DFT results

| formula | symmetry | case | functional | result | observed |
|---|---|---|---|---|---|
| SnGe₃Si₁₂ | Cm | - | PET-MAD-S 1.6 (machine-learned potential) | modulus of rigidity (Hill average) 49.38 GPa; aggregate Young's modulus Y (VRH) 122.8 GPa; polycrystalline Poisson's ratio ν (Hill average) 0.243; theoretical Vickers hardness (H_v, empirical model) 7.456 GPa; longitudinal acoustic velocity (polycrystalline average) 6.675 km/s; aggregate shear-wave velocity V_S 3.889 km/s | - |
| gallium aluminum antimonide (Ga₄AlSb₅) | R3m | - | PET-MAD-S 1.6 (machine-learned potential) | modulus of rigidity (Hill average) 27.84 GPa; aggregate Young's modulus Y (VRH) 70.28 GPa; C11 91.63 GPa; C12 30.54 GPa; C13 25.14 GPa; C33 98.06 GPa | - |
| Mg2Pb | Fm-3m | on the lattice of Mg2Sn | CHGNet 0.3.0 (machine-learned potential) | modulus of rigidity (Hill average) 1.92 GPa; aggregate Young's modulus Y (VRH) 5.66 GPa; C11 37.62 GPa; C12 33.13 GPa; C44 1.73 GPa; polycrystalline Poisson's ratio ν (Hill average) 0.473 | unstrained Mg2Pb (Fm-3m): shear modulus = 28.3 GPa, Young's modulus = 68.2 GPa, C11 = 71.7 GPa, C12 = 22.1 GPa, C44 = 30.9 GPa, Poisson's ratio = 0.21 |
| LiPd | P-6m2 | - | SevenNet-l3i5 (machine-learned potential) | modulus of rigidity (Hill average) 26.59 GPa; aggregate Young's modulus Y (VRH) 71.51 GPa; C11 136.9 GPa; C12 81.76 GPa; C13 37.76 GPa; C33 115.9 GPa | - |
| cobalt iridium silicide (Co₃IrSi₄) | R3 | - | SevenNet-l3i5 (machine-learned potential) | modulus of rigidity (Hill average) 67.08 GPa; aggregate Young's modulus Y (VRH) 182.8 GPa; C11 318.7 GPa; C12 170.9 GPa; C13 171.0 GPa; C33 326.4 GPa | - |
| RuCo2IrSi8 | Pmmm | - | MACE-MPA-0 (machine-learned potential) | modulus of rigidity (Hill average) 33.57 GPa; aggregate Young's modulus Y (VRH) 94.43 GPa | - |
| lanthanum yttrium oxide (La₄Y₂O₉) | R3 | - | r2SCAN | modulus of rigidity (Hill average) 37.44 GPa; aggregate Young's modulus Y (VRH) 102.3 GPa; C11 217.3 GPa; C12 135.9 GPa; C13 85.96 GPa | - |
| scandium gallium nitride (ScGa₅N₆) | Cm | - | PET-OMAD-S (machine-learned potential) | modulus of rigidity (Hill average) 79.25 GPa; aggregate Young's modulus Y (VRH) 205.9 GPa; polycrystalline Poisson's ratio ν (Hill average) 0.299; longitudinal acoustic velocity (polycrystalline average) 7.034 km/s; aggregate shear-wave velocity V_S 3.767 km/s; Debye temperature Θ_D from the average sound velocity 549.6 K | - |
| Hf₃Zr₃Ge₂O₁₆ | C2 | - | MACE-MPA-0+D3(BJ) (machine-learned potential) | modulus of rigidity (Hill average) 59.84 GPa; aggregate Young's modulus Y (VRH) 164.2 GPa; polycrystalline Poisson's ratio ν (Hill average) 0.372; longitudinal acoustic velocity (polycrystalline average) 6.206 km/s; aggregate shear-wave velocity V_S 2.805 km/s; Debye temperature Θ_D from the average sound velocity 423.3 K | - |
| ScRh₆C₂Te₂ | Pm | - | PET-OMAD-S (machine-learned potential) | modulus of rigidity (Hill average) 30.17 GPa; aggregate Young's modulus Y (VRH) 84.42 GPa; polycrystalline Poisson's ratio ν (Hill average) 0.399; longitudinal acoustic velocity (polycrystalline average) 4.376 km/s; aggregate shear-wave velocity V_S 1.792 km/s; Debye temperature Θ_D from the average sound velocity 244.2 K | - |
| LiYS2 | R-3m | - | PET-OMat-S (machine-learned potential) | modulus of rigidity (Hill average) 27.31 GPa; aggregate Young's modulus Y (VRH) 68.91 GPa; C11 112.5 GPa; C12 31.61 GPa; C13 21.60 GPa; C33 71.50 GPa | - |
| cubic GaAs | - | - | GFN1-xTB (tight binding) | modulus of rigidity (Hill average) 29.85 GPa; aggregate Young's modulus Y (VRH) 75.96 GPa; C11 83.79 GPa; C12 41.61 GPa; C44 37.66 GPa; polycrystalline Poisson's ratio ν (Hill average) 0.273 | shear modulus = 46.6 GPa, Young's modulus = 119 GPa (single crystal), C11 = 118.77 GPa (β-ZnS type, single crystal, 298 K), C12 = 54 GPa (zincblende, 298 K), C44 = 59.6 GPa (cubic, 298 K), Poisson's ratio = 0.24 |
| rock-salt GeSe | - | - | PBEsol | modulus of rigidity (Hill average) 50.42 GPa; aggregate Young's modulus Y (VRH) 121.1 GPa; C11 190.5 GPa; C12 6.02 GPa; C44 32.84 GPa; polycrystalline Poisson's ratio ν (Hill average) 0.201 | - |
| strontium lithium manganese arsenide (SrLiMnAs₂) | I4̄m2 | - | PET-OMat-S (machine-learned potential) | modulus of rigidity (Hill average) 24.72 GPa; aggregate Young's modulus Y (VRH) 62.19 GPa; C11 90.17 GPa; C12 20.23 GPa; C13 29.17 GPa; C33 54.54 GPa | - |
| CuAu-I ordered InGaAs2 | P-4m2 | - | PET-OMAD-S (machine-learned potential) | modulus of rigidity (Hill average) 28.83 GPa; aggregate Young's modulus Y (VRH) 74.15 GPa; C11 103.5 GPa; C12 23.84 GPa; C13 44.81 GPa; C33 85.24 GPa | - |
| barium copper iridium arsenide (BaCuIrAs₂) | I4̄m2 | - | SevenNet-l3i5 (machine-learned potential) | modulus of rigidity (Hill average) 20.96 GPa; aggregate Young's modulus Y (VRH) 56.91 GPa; highest zone-center phonon frequency of the computed cell 213.9 cm-1; polycrystalline Poisson's ratio ν (Hill average) 0.357; longitudinal acoustic velocity (polycrystalline average) 3.356 km/s; aggregate shear-wave velocity V_S 1.581 km/s | - |